{"compound": "rock-salt gallium nitride", "system": "+1% [001] uniaxial strain", "method": "DFT-r2SCAN", "average volume per atom [Å³/atom]": 9.5, "observed": "unstrained GaN (P63mc): volume = 11.52 Å³/atom (diffraction)"}